orthorhombic InSc2Mg (space group Pmmm, no. 47), neutral missing In atom (V_In), supercell size: 32 atoms, reference: pure elements by r2SCAN+SOC (remark: doubtful: it includes the strain energy of another functional's geometry) -> formation energy 2.7 eV
orthorhombic GaAuSe2(010) slab (space group Pna21, no. 33), d_slab = 12.8 Å by DFT-PBEsol -> E_surf 0.2 J m⁻²
Ti5Cu3Al2 (space group P3m1), neutral Al-on-Ti antisite (site 2 of 5), 40-atom cell, from the pure elements by DFT-HSE06 (remark: doubtful: it includes the strain energy of another functional's geometry) -> formation energy -1.2 eV
triclinic Ca3Sr2Ba2(100) slab (space group P-1, no. 2), d_slab = 7.7 Å by DFT-PBEsol -> near-Fermi-level density of states (DOS, window half-width ≈ 0.2 eV) 1.741 states/eV per atom
tetragonal ordered MgS0.2Te0.8 (space group I-4m2, no. 119) by DFT-PBEsol -> elastic stiffness constant C13 34.61 GPa, elastic stiffness constant C33 42.66 GPa, elastic stiffness constant C44 17.03 GPa, ν_VRH 0.359, longitudinal wave speed cL in a polycrystal 3.936 km/s, polycrystalline shear wave velocity 1.843 km/s
Zr3Au (space group P4/mmm), (110) surface, 4.5 Å film by r2SCAN+SOC -> near-Fermi-level density of states (DOS, window half-width ≈ 0.2 eV) 1.188 states/eV per atom
Ca2PdZn7 (space group P-4m2) by AM05 (remark: doubtful) -> near-Fermi-level density of states (DOS, window half-width ≈ 0.4 eV) 0.391 states/eV per atom
monoclinic Au2Rb4O (space group C2/m, no. 12) by DFT-r2SCAN -> hole effective mass (harmonic mean over directions) 7.968 mₑ
Sn2Ca, (10-10) surface slab, ~12 Å thick, outermost Sn replaced by Pb by TASK (remark: doubtful) -> work function φ 3.9 eV
tetragonal ordered Cd0.2Hg0.8Te (space group I-4, no. 82), neutral Cd-on-Te antisite (Cd_Te) (next to 4 Hg), 30-atom simulation cell by DFT-HSE06 -> calculated max. energy gap near EF 0.797 eV, calculated energy of the lowest unoccupied state relative to the highest occupied state 0.015 eV; vs observed: undoped Cd0.2Hg0.8Te (alloy, F-43m): band gap = 0.16 eV (298 K, optical absorption)
orthorhombic Al2Mo(001) slab (space group Cmcm, no. 63), d_slab = 7.3 Å by SCAN+rVV10 -> near-Fermi-level density of states (DOS, window half-width ≈ 0.2 eV) 0.685 states/eV per atom
ceria (cerium dioxide), (111) surface plane, d_slab = 9.3 Å by r2SCAN+SOC -> calculated E_gap 2.1 eV; vs observed: bulk CeO2 (Fm-3m): band gap = 3.15 eV
tetragonal ZrMg(110) slab (space group P4/nmm, no. 129), d_slab = 10.8 Å by DFT-r2SCAN -> E_surf 1.4 J m⁻²
orthorhombic magnesium orthovanadate (space group Cmce, no. 64) by DFT (LDA) -> calculated max. energy gap near EF 3.284 eV, calculated energy of the lowest unoccupied state relative to the highest occupied state 3.284 eV; vs observed: optical gap = 3.85 eV (fundamental absorption boundary, optical absorption)
trigonal AgCo(11-20) slab (space group P3m1, no. 156), d_slab = 4.0 Å by MACE-MPA-0 (machine-learned potential) -> E_surf 1.3 J m⁻²
cubic barium calcium tungstate by DFT-HSE06 -> average volume per atom 15 Å³/atom; vs observed: Ba2CaWO6 (I4/m): volume = 14.76 Å³/atom (diffraction)
orthorhombic ordered Hf0.2Ti0.8N (space group Immm, no. 71) by DFT-r2SCAN -> calculated E_gap 0.0 eV
monoclinic Sn3Ag2La2 (space group P21/m, no. 11), neutral missing La atom (V_La) (12-fold site), 28-atom simulation cell by HISS -> near-Fermi-level density of states (DOS, window half-width ≈ 0.4 eV) 0.279 states/eV per atom
Sr3NiAu (space group C2/m), (010) surface, 8.2 Å film by DFT-HSE06 (remark: doubtful: it includes the strain energy of another functional's geometry) -> E_surf 0.5 J m⁻²
GaPtCoTi, (100) surface slab, ~10 Å thick, outermost Ga replaced by Pb by DFT-PBEsol -> work function φ 4.3 eV
tetragonal ordered Hf2.5Ti0.5Rh2 (space group P4/mmm, no. 123) by DFT-PBEsol -> average volume per atom 17 Å³/atom
tetragonal Zr4HfC4N (space group I4/mmm, no. 139) by MACE-MPA-0 (machine-learned potential) -> arithmetic mean of the Voigt and Reuss shear moduli 191.9 GPa, Hill Young's modulus EH 465.7 GPa, elastic stiffness constant C11 520.2 GPa, elastic stiffness constant C12 148.4 GPa, elastic stiffness constant C13 140.7 GPa, elastic stiffness constant C33 537.4 GPa
orthorhombic BaHOBr(010) slab (space group Pnma, no. 62), d_slab = 6.5 Å by DFT-PBEsol -> VBM depth below vacuum 5.8 eV
orthorhombic GaZn5Ca6(010) slab (space group Cmmm, no. 65), d_slab = 22.9 Å by r2SCAN+SOC -> calculated E_gap 0.0 eV
triclinic AlGa2B3As6 (space group P1, no. 1), substitutional Te on the As site (Te_As) (site 5 of 6), 1 of 24 replaced by DFT-HSE06 -> calculated max. energy gap near EF 0.919 eV, calculated energy of the lowest unoccupied state relative to the highest occupied state 0.000 eV
tetragonal Pd2SrGe2 (space group I4/mmm, no. 139), substitutional K on the Sr site (K_Sr), 1 of 5 replaced by DFT-r2SCAN -> lattice parameter a 4.388 Å, unit-cell edge length c 10.39 Å, ⟨dNN⟩ (dopant site, 18-fold coordination) 3.452 Å, relative change in volume per atom 0.488 %
UHg2 (space group P6/mmm), (11-20) surface, 10.1 Å film by DFT-r2SCAN (remark: doubtful: it includes the strain energy of another functional's geometry) -> E_surf 0.9 J m⁻²
BaCaRh6Ge4 (space group P6/mmm) by DFT-HSE06 -> formation energy per atom -0.9 eV atom⁻¹
orthorhombic Sn3InTi12 (space group Pmmm, no. 47), neutral missing Ti atom (V_Ti) (site 3 of 5), supercell size: 32 atoms, reference: pure elements by DFT-HSE06 (remark: doubtful: it includes the strain energy of another functional's geometry) -> formation energy 1.6 eV
Ti10AuSb5 (space group C2), neutral Sb vacancy (next to 2 Au and 8 Ti), 32-atom cell by DFT-PBEsol -> near-Fermi-level density of states (DOS, window half-width ≈ 0.4 eV) 1.118 states/eV per atom
tetragonal MnKSb(100) slab (space group P4/nmm, no. 129), d_slab = 6.8 Å by DFT-r2SCAN (remark: not the ground state; doubtful: it includes the strain energy of another functional's geometry) -> E_surf 0.6 J m⁻²
monoclinic WTa10(100) slab (space group C2/m, no. 12), d_slab = 11.7 Å by DFT-HSE06 -> near-Fermi-level density of states (DOS, window half-width ≈ 0.2 eV) 0.808 states/eV per atom